| Compound | Symmetry | Case | Functional | Remark | Result | experiment |
|---|---|---|---|---|---|---|
| Ga1 In1 P2 | Cmmm | external pressure of 6 GPa | r2SCAN+D3(BJ) | - | volume 22 A^3/atom | - |
| GeSi3C3Sn | R3m | - | LDA | - | density of states within about 0.2 eV of the Fermi energy 0.141 states/eV per atom | - |
| As1 Co2 Sb1 Se2 | P2<sub>1</sub> | - | PET-MAD-S 1.6 (machine-learned potential) | without LO-TO splitting | highest Γ-point phonon frequency 293 cm^-1 | - |
| LaNiCu2 | R-3m | - | WC | - | volume 17 A^3/atom | - |
| Ga2 Mg1 Se4 | P-42m | same cell size and shape as MgAl<sub>2</sub>Se<sub>4</sub> | HSE06 | - | calculated E<sub>g</sub> (direct) 2.303 eV | unstrained Ga2 Mg1 Se4 (defect chalcopyrite-like, tetragonal, I-4): band gap 2.96 eV (powder, 300 K, UV-Vis-NIR diffuse reflectance) |
| Cl2 I4 Sn1 Zr1 | P-1 | - | PBEsol | - | E<sub>f</sub> -1.1 eV/atom | - |
| Cu3AsS4 | P-43m | +2% biaxial strain in the (111) plane | PBEsol | without LO-TO splitting | highest Γ-point phonon frequency 320 cm^-1 | - |
| Cd3 Mg1 Pd6 Si2 | R3m | - | PBEsol | - | volume 16 A^3/atom | - |
| S2 Zr1 | R-3m | -0.5% isotropic strain within the (0001) plane | PET-OMAD-S+D3(BJ) (machine-learned potential) | without LO-TO splitting | highest Γ-point phonon frequency 358 cm^-1 | unstrained S2 Zr1 (1T trigonal, P-3m1): highest zone-centre phonon 334 cm⁻¹ (300 K, micro-Raman spectroscopy) |
| La3 S3 Se1 Te2 Tl3 | Cm | - | PET-OMat-S (machine-learned potential) | - | K<sub>0</sub> 28 GPa | - |
| antiferroelectric KCN | - | - | HSE06+BSE | - | binding energy of the lowest zero-momentum exciton 3.351 eV; lowest bright exciton energy 3.843 eV; refractive index at 589 nm including excitonic effects 1.550 | KCN (Fm-3m): refractive index 1.41 (single crystal, at 589 nm, 298 K) |
| Ag2HfWO6 | R-3 | - | PET-OMAD-S (machine-learned potential) | - | lowest zone-centre optic mode frequency (negative when imaginary) 61.11 cm^-1 | - |
| Ge1 O3 Zn1 | Amm2 | - | r2SCANh | - | calculated E<sub>g</sub> (direct) 2.993 eV | - |
| C8 Pb1 Si7 | P-4m2 | - | PBEsol | without LO-TO splitting | highest Γ-point phonon frequency 903 cm^-1 | - |
| Al4 As1 B2 N4 P1 | Cm | - | PBEsol | - | volume 11 A^3/atom | - |
| Be2 Se1 Te3 Zn2 | C2 | - | PBEsol | - | E<sub>f</sub> -0.4 eV/atom | - |
| BeS | P-3m1 | -3% biaxial strain in the (0001) plane, other dimensions held | HSE06+D3 | - | lowest zone-centre optic mode frequency (negative when imaginary) 176.9 cm^-1 | - |
| As1 Au1 K1 Rb1 | P2<sub>1</sub>/m | same cell size and shape as RbKAgAs | r2SCAN | doubtful | static relative permittivity 12 | - |
| Fe1 K1 O6 Sc2 | R-3 | - | PBEsol+DMFT | - | largest long-lived d-shell local moment in the paramagnetic state 2.868 μB; largest instantaneous d-shell magnetic moment 3.130 μB | - |
| C1 Co3 Zn1 | Pm-3m | - | PBEsol+DMFT | - | largest long-lived d-shell local moment in the paramagnetic state 0.367 μB; largest instantaneous d-shell magnetic moment 1.440 μB; quasi-particle mass in units of the bare band mass 1.917 | - |
| B3AlP3As | Amm2 | at 1.5 GPa | OFR2 | - | calculated energy band gap 0.0 eV | - |
| Au4 Ca3 Li4 Y1 | Cm | - | r2SCAN | - | mean separation ⟨d⟩ between calcium and its 12 closest neighbors 3.235 Å; mean separation ⟨d⟩ between yttrium and its 12 closest neighbors 3.221 Å | - |
| B1 Cu1 Hg1 Se4 Zn1 | I-4 | - | MS1 | doubtful: it includes the strain energy of another functional's geometry | E<sub>f</sub> -0.3 eV/atom | - |
| Hf3 In1 Ti2 | Cmmm | - | PET-MAD-S 1.6 (machine-learned potential) | - | lowest zone-centre optic mode frequency (negative when imaginary) 98.28 cm^-1 | - |